When AuO2 (Fd-3m) is calculated with vdW-DF2, the ΔEf is 0.2 eV per atom.
When BeLa2Sb2Se (P-6m2) is calculated with PET-OMat-S (machine-learned potential), the ΔEf is -0.7 eV per atom.
We ran PW91 on TiTaGe2 (Cmmm) (remark: doubtful: it includes the strain energy of another functional's geometry) and found that its ΔEf is -0.3 eV per atom.
We ran rev-vdW-DF2 on NbWSe4 (P-3m1) ((0001)-plane biaxial strain: -0.8%) and found that its V/N is 21 A^3/atom.
We ran r2SCAN on TiNbAlC (P63mc) and found that its V/N is 14 A^3/atom.
When rutile-type SiO2 is calculated with PBEsol, the V/N is 8 A^3/atom. When it is measured, the volume is 7.77 Å³/atom (diffraction).
When TaMoSe4 (P-6m2) is calculated with rev-vdW-DF2, the V/N is 21 A^3/atom.
We ran PBE on L10 NiPt (P4/mmm) (spins alternating (100) planes) (remark: doubtful: it includes the strain energy of another functional's geometry) and found that its energy with respect to the ferromagnetically initialized state is 48.40 meV per Ni atom.
When BiAlO3 (P4mm) is calculated with PBEsol, the V/N is 12 A^3/atom.
We ran PBE on Al2PBr (R-3m) (pressure: 2 GPa) and found that its volume strain εV is -3.811 %.
We ran SevenNet-l3i5 (machine-learned potential) on BiVO4 (Cmmm) and found that its lowest optical phonon frequency at Γ (imaginary shown as negative) is 80.65 cm-1.
We ran r2SCAN on Sn2Ge5Pb (P3m1) and found that its V/N is 28 A^3/atom.
When Mg2SiO4 (Fd-3m) is calculated with PBEsol, the static εr is 8. When Mg2SiO4 (forsterite, Pnma) is measured, the static permittivity is 6.2 (298 K).
When ordered Ga0.75Al0.25As (P3m1) is calculated with HSE06@PBE, the calculated lowest direct band-gap energy E_dir is 1.384 eV. As measured, Ga0.75Al0.25As (alloy, F-43m) has a band gap of 1.81 eV (film, 300 K, direct, reflectivity).
When InGaAl2O6 (R3) (+4.5% uniaxial strain along [1-100], other dimensions held) is calculated with PBE, the calculated Eg is 2.5 eV.
When ordered W0.5Mo0.5N (P-3m1) is calculated with PBEsol (remark: doubtful: the cells may differ in a second way, such as a distortion that only some of them made, so their differences needn't come from the stated change), the density ρ is 12.96 g/cm3 and the mean nearest-neighbour (NN) spacing is 2.163 Å.
When Fe2ZrO4 (Fd-3m) (fixed Fe2TiO4 cell) is calculated with PBE, the density of states within about 0.4 eV of the Fermi energy is 0.498 states/eV per atom, the spin polarization near the Fermi level is -99.79 % and the largest local spin magnetic moment μ_spin is 3.495 μB.
When Ca3Mg3Gd2 (R-3m) ((0001)-plane biaxial strain: +2.4%) is calculated with PBEsol, the magnetic moment is 2.0 Bohr magnetons per atom.
We ran LDA on Pb2Si (Imm2) (uniaxially strained by +1.5% along [100]) and found that its V/N is 33 A^3/atom.
When WPH (P-6m2) (fixed WPF cell) is calculated with PBEsol, the density of states within about 0.2 eV of the Fermi energy is 0.609 states/eV per atom.
We ran PBEsol on AgCuO (Cmcm) ((100)-plane biaxial strain: +1.5%) and found that its V/N is 13 A^3/atom.
When a nanosheet of ordered Bi2S1.5Se1.5 is calculated with HSE06, the ionization energy is 6.6 eV.
When AuSn8Sb (C222) (+0.75% biaxial strain in the (001) plane) is calculated with r2SCAN, the V/N is 28 A^3/atom.
We ran MACE-MPA-0 (machine-learned potential) on Ba2GaTaO6 (P4/mmm) and found that its lowest optical phonon frequency at Γ (imaginary shown as negative) is 27.22 cm-1.
When SnGeSiS6 (Cc) ((001)-plane biaxial strain: -2%) is calculated with r2SCAN, the total energy per atom referenced to zero strain is 2.650 meV atom⁻¹ and the mean in-plane stress σ∥ (positive = tensile) is -0.808 GPa.
We ran PBEsol on In2Ga2PSb3 (Amm2) (+2.4% biaxial strain in the (001) plane) and found that its unit-cell edge length a is 4.461 Å, its unit-cell edge length b is 8.875 Å, its lattice parameter c is 12.04 Å, its density ρ is 5.332 g/cm3, its mean nearest-neighbour (NN) spacing is 2.604 Å and its shortest In–neighbor distance in the first coordination shell is 2.658 Å.
We ran PET-OMat-S (machine-learned potential) on InGa2N3 (I-4m2) ([001] axis strained by +2%, remaining dimensions unchanged) and found that its lowest optical phonon frequency at Γ (imaginary shown as negative) is 120.9 cm-1.
We ran PBEsol on Fe4Co2PtNi (Amm2) (uniaxially strained by -1.2% along [100]) and found that its calculated Eg is 0.0 eV.
We ran SevenNet-0 (machine-learned potential) on Mn3Ni3AsP2 (P-6) ((0001)-plane biaxial strain: +1.2%) and found that its total energy per atom referenced to zero strain is 2.411 meV atom⁻¹ and its mean in-plane stress σ∥ (positive = tensile) is 2.602 GPa.
We ran PBEsol on ordered Mg0.5Zn0.5O (P-4m2) (pressure: 5 GPa) and found that its volume strain εV is -3.444 %.
When K2TaNbO6 (Pmm2) is calculated with HSE06@PBE, the calculated Eg is 3.7 eV. Experimentally, KTa0.5Nb0.5O3 (alloy) has a band gap of 3.6 eV.
We ran LDA on ordered GaP0.5As0.5 (P3m1) ((0001)-plane biaxial strain: +3%) and found that its total energy per atom referenced to zero strain is 21.20 meV atom⁻¹ and its mean in-plane stress σ∥ (positive = tensile) is 5.119 GPa.